Crystal & Space group & Case & Theory & Remark & Result & observed \\
\hline
Ag40PbSi7O32 & No. 8 & - & r2SCANh & - & theoretical E_gap with SO coupling 1.32 eV; theoretical density 7.60 g/cm^3; E_compound − E_competing phases 22 meV/atom & - \\
Au3Al(NO2)4(NO3)16 & P-1 & (1-20) surface & r2SCAN+rVV10 & - & surface energy per unit area 0.21 J/m² & - \\
Cu2Mo3Se4 & No. 2 & neutral Cu vacancy (VCu), Cu-rich chemical potentials & DFT-r2SCAN & - & defect formation energy 0.55 eV & - \\
MnSn2O6 & No. 136 & - & r2SCAN+U & - & theoretical density 6.43 g/cm^3; E_compound − E_competing phases 40 meV/atom & - \\
SrNi2Al9 & No. 191 & - & r2SCAN, from the Fermi surface & - & average Drude plasma frequency 4.23 eV & - \\
La2Mg7 & P-3m1 & - & r2SCAN+rVV10 & - & bulk elastic modulus 39 GPa & - \\
RuGa3 (100) surface & No. 136 & - & DFT-r2SCAN & may be polar & surface energy per unit area 1.55 J/m² & - \\
Ag2S & No. 63 & start: r²SCAN & GW (G0W0@r2SCAN) & - & theoretical bandgap energy 1.94 eV & Ag2S (monoclinic phase I (distorted anti-PbCl2 type), P21/c): band gap 0.9 eV (synchrotron IR transmission) \\
Hg2CdTe2S & No. 36 & native Cd interstitial (Cd_{i}) & r2SCAN+rVV10 & with one Hg atom pushed out of its site & relaxation volume of one Cd interstitial 20.1 Å^3 & - \\
Sr12Lu23SbO48 & No. 8 & - & DFT-HSE06 & - & theoretical E_gap with SO coupling 3.25 eV & - \\
BiCrSb14Te24 & No. 8 & gap: HSE06, wavelength: 589, thickness: 500 & r2SCAN+rVV10 with independent particles and HSE06's gap, where absorption reaches 1 per μm & by direct transitions alone, 0.27 eV above the indirect gap & threshold energy hν for an absorption coefficient of 1 per micron 0.72 eV & - \\
Ca2V3O8 (31-1) surface & No. 12 & - & r2SCAN+U & - & cation-site H2O adsorption energy -0.93 eV; cation-site CO adsorption energy -0.28 eV; cation-site adsorption energy of CO relative to that of H2O 0.65 eV & - \\
Mo24InSi7 & Im-3 & - & DFT-r2SCAN & - & formation energy per atom -0.27 eV/atom & - \\
LaMgAuP2 & No. 156 & - & DFT-r2SCAN & - & net magnetic moment μ 0.00 μB per atom & - \\
Cu2HgSiS4 & Pmn21 & - & DFT-r2SCAN & - & theoretical density 5.24 g/cm^3; E_compound − E_competing phases -1 meV/atom; cohesive energy per atom 3.58 eV/atom & density 5.2271 g/cm³ (orthorhombic, X-ray density) \\
Fe13Co3 & No. 123 & - & DFT-r2SCAN & - & surface energy of the most stable facet and termination 2.55 J/m²; work function of the most stable termination of the lowest-energy surface 4.93 eV & - \\